- MgH₄ZnO₄ (space group P2/m, monoclinic), -1.2% isotropic strain within the (100) plane: PBE+D3(BJ) total (electronic + ionic) dielectric constant 8.4
- Fe₂RuZn (space group Fm-3m, cubic): SevenNet-l3i5 (machine-learned potential) V/N 13.0 Å³ per atom
- Rh2O3 (space group R-3c), +1.6% biaxial strain in the (0001) plane: GGA-PBE hole conductivity effective mass (directional harmonic mean) 2.029 m_0, strain energy 5.274 meV per atom, mean in-plane stress (negative in compression) 4.845 GPa
- LaYAl₂O₆ (space group I-42m, tetragonal): GGA-PBE electron effective mass 0.68 m_0
- Nb3WO8 (space group Cmmm): r²SCAN a 6.987 Å, b-axis length 7.019 Å, lattice parameter c 5.697 Å, theoretical density 7.020 g/cm³, average nearest-neighbor distance ⟨dNN⟩ 1.999 Å, minimum distance from Nb to its nearest neighbors 2.014 Å
- Ni₃Pb₂ (space group R-3m, rhombohedral): LDA V/N 15.6 Å³ per atom
- cubic BaTiO₃ (space group Pm-3m, cubic): PET-MAD-S 1.6 (machine-learned potential) V/N 12.7 Å³ per atom [observed: volume 12.87 Å³/atom (diffraction)]
- Ba3SrO4 (space group Pm-3m), +2.25% shear strain between [110] and [001]: GGA-PBE strain energy 1.297 meV per atom, shear stress component 0.885 GPa
- NaSb (space group P2₁/c, monoclinic): r²SCAN electron effective mass 0.30 m_0
- 10H-SiC (space group P3m1), +1% uniaxial strain along [0001]: GGA-PBEsol hole conductivity effective mass (directional harmonic mean) 0.716 m_0, strain energy 1.614 meV per atom, uniaxial stress (tension positive) 5.261 GPa [observed: SiC (6H, P63mc): hole mass 1 m_e (p-type, Hall measurements)]
- Mg5In (space group R32): GGA-PBE V/N 23.0 Å³ per atom
- Cd₂In₃ScO₈ (space group R-3m, rhombohedral): GGA-PBEsol electron effective mass 0.21 m_0
- Si₃GeN₄SeO (space group P1, triclinic), ordered P1 structure with 54% unlike-atom pairs: r²SCAN (remark: doubtful: it includes the strain energy of another functional's geometry) energy relative to the P1 ordering with 46% unlike pairs 62.97 meV per atom
- ordered W₀.₂₅Mo₀.₇₅N (space group P-3m1, trigonal): SCAN density of electronic states g(E) within roughly 0.2 eV on either side of the Fermi level 0.322 states/eV per atom
- Au₄VO₄ (space group I-42m, tetragonal), uniaxial strain ε = +1% along [001]: GGA-PBEsol V/N 14.9 Å³ per atom
- RuCo₃NiSi₁₀ (space group Imm2, orthorhombic), +3% isotropic strain within the (001) plane: r²SCAN a 3.890 Å, b-axis length 5.608 Å, lattice parameter c 18.38 Å, theoretical density 5.115 g/cm³, average nearest-neighbor distance ⟨dNN⟩ 2.319 Å, minimum distance from Co to its nearest neighbors 2.299 Å